Compound & Symmetry & System & Method & Remark & Average volume per atom [Å³ per atom] & experiment \\
\hline
CrMo3O12 & Pm & - & rVV10 & - & 12.7 & - \\
HfZr2Se6 & C2/m & +2.4% uniaxial strain along [100] & SevenNet-l3i5+D3(BJ) (machine-learned potential) & - & 24.9 & - \\
GeSi3O8 & Pmmm & - & PBE & - & 8.5 & - \\
Ti10Ge5Si & Amm2 & +1% biaxial strain in the (100) plane & PET-OMAD-S (machine-learned potential) & - & 15.8 & - \\
AgAlCl4 & P-42c & - & r2SCAN & - & 29.2 & - \\
gamma-TeO2 & P212121 & +1.6% uniaxial strain along [100] & PET-OMAD-S+D3(BJ) (machine-learned potential) & doubtful: it relaxed to a cell whose proportions differ from the given one's by over 8% & 13.8 & unstrained TeO2 (P212121): volume = 15.23 Å³/atom (diffraction) \\
CdPbSe2 & P3m1 & - & PBEsol & - & 32.8 & - \\
ordered In0.6Ga0.4As0.2Sb0.8 & R3m & - & PET-OMAD-S (machine-learned potential) & - & 30.9 & - \\